Computed values

TiSi2C3 (space group P3m1), under biaxial strain of -1.5% in the (0001) plane by GGA-PBEsol → volume per atom 11.0 Å^3/atom
InGa2PAs2 (space group Imm2) by GGA-PBEsol → maximum first-shell Ga–neighbour separation r_max 2.462 Å
Si3C2Ge (space group Cm) by PET-OMat-S (machine-learned potential) → volume per atom 13.3 Å^3/atom
WSSe (space group P-3m1), +1.5% [1-100]/[11-20] shear strain by PBE+D3(BJ) → ⟨dNN⟩ 2.447 Å, shortest W–neighbor distance in the first coordination shell 2.407 Å, maximum first-shell W–neighbour separation r_max 2.537 Å
Ba2HfNbO6 (space group P4/mmm), at 8 GPa by GGA-PBEsol → computed band-gap energy 0.00 eV
InAl2P3 (space group Cmc2_1), (001)-plane biaxial strain: -2.25%, cell clamped out of plane by HSE06@PBE (remark: doubtful: the k-points may have missed a band edge, or a crossing of bands) → computed band-gap energy 2.52 eV
B3AlN2P2 (space group P3m1) by MACE-MPA-0 (machine-learned potential) → elastic constant C44 85.15 GPa, polycrystalline Poisson's ratio ν (Hill average) 0.293, hardness (Vickers, empirical estimate) 12.74 GPa, aggregate compressional wave velocity VP 9.591 km s⁻¹, transverse elastic wave velocity in the polycrystal 5.192 km s⁻¹, Debye characteristic temperature from elastic data 803.2 K
In3Ga2BN6 (space group P3m1), at p = 7.5 GPa by GGA-PBE → volume strain εV -4.646 %
defect chalcopyrite CdAl2Te4 (space group I-4) by HSE06@PBE → computed direct gap Eg,dir 2.303 eV
Ga4NPAs2 (space group I-4), +2% biaxial strain in the (001) plane, other dimensions held by GGA-PBEsol → computed band-gap energy 0.18 eV
Hf3Ge3N8 (space group R3) by GGA-PBEsol (remark: doubtful) → hole conductivity effective mass (directional harmonic mean) 3.155 m0
FeCoNi2 (space group Pmm2), +1% strain applied along the [001] axis by r²SCAN → net magnetic moment μ 1.52 μ_B/atom
ZrRuN2 (space group P3m1), at 10 GPa by optB88-vdW → D(E) averaged from about 0.2 eV below to about 0.2 eV above EF 0.426 states/eV per atom
AlSb (space group P63/mmc) by PET-OMAD-S (machine-learned potential) → energy difference ΔE with respect to the zincblende phase 135.7 meV/atom
B2NAs (space group P-3m1), lattice parameters set to B2NP values by vdW-DF-C09 → D(E) averaged from about 0.2 eV below to about 0.2 eV above EF 0.238 states/eV per atom
Li3Ag2F5 (space group Immm) by PBEsol+D3(BJ) (remark: doubtful: it includes the strain energy of another functional's geometry) → enthalpy of formation -2.32 eV atom⁻¹
Ag4Cu5Sn2Sb (space group Cm), (001)-plane biaxial strain: -4.5%, cell clamped out of plane by GGA-PBEsol → D(E) averaged from about 0.4 eV below to about 0.4 eV above EF 0.264 states/eV per atom, elastic strain energy 58.77 meV/atom, mean biaxial stress (tension positive) -14.62 GPa
W2Si3C5 (space group I-4m2) by r²SCAN → volume per atom 11.4 Å^3/atom
BaMnPSb (space group I4/mmm) by GGA-PBEsol → net magnetic moment μ 0.00 μ_B/atom
cubic RbPbI3 by r²SCAN → enthalpy of formation -1.24 eV atom⁻¹
Ga2ScInO6 (space group R3), under biaxial strain of -1% in the (0001) plane by HSE → computed band-gap energy 4.64 eV
Hf2S3Se (space group P3m1) by PBE+D3(BJ) → bulk modulus K 39 GPa
delafossite PdCoO2 (space group R-3m), -4.5% uniaxial strain along [1-100] by GGA-PBE → volume per atom 10.4 Å^3/atom
AlZrN2 (space group P-3m1) by PET-OMat-S (machine-learned potential) → bulk modulus K 222 GPa
tetragonal ZrO2, +3% strain along the [110] axis, no transverse cell relaxation by PET-MAD-S 1.6 (machine-learned potential) → elastic strain energy 13.95 meV/atom, uniaxial stress σ (positive in tension) 12.86 GPa
Pb2ZrTiO6 (space group Pmm2) by GGA-PBE → lowest Γ-point phonon frequency excluding acoustic modes (imaginary reported as negative) 45.03 cm-1
LuFeCrO4 (space group R3m), +3.6% strain along the [0001] axis, no transverse cell relaxation by CHGNet 0.3.0 (machine-learned potential) → elastic strain energy 8.765 meV/atom, uniaxial stress σ (positive in tension) 6.031 GPa
Sn2Ge3 (space group R-3m), -0.8% biaxial strain in the (0001) plane by GFN1-xTB (tight binding) → volume per atom 27.3 Å^3/atom
Rb2Pd3Te4 (space group Fddd), +1% strain applied along the [100] axis by GGA-PBE → maximum first-shell Te–neighbour separation r_max 2.656 Å, ⟨ε⊥⟩ -0.405 %
Zn6STe5 (space group Cm) by PW91 (remark: doubtful: it includes the strain energy of another functional's geometry) → enthalpy of formation -0.49 eV atom⁻¹
YTaO4 (space group P-4m2), at p = 6 GPa by SevenNet-l3i5 (machine-learned potential) → volume per atom 11.2 Å^3/atom; vs experiment: YTaO4 (P2/c) at ambient pressure: volume 12.22 Å³/atom (diffraction)
SrMnO3 (space group P6_3/mmc) by GGA-PBE → mass per unit volume 4.955 g/cm^3, ⟨dNN⟩ 2.079 Å, a 5.493 Å, lattice constant c 4.887 Å, average distance from the Sr site to its 12 nearest neighbors 2.863 Å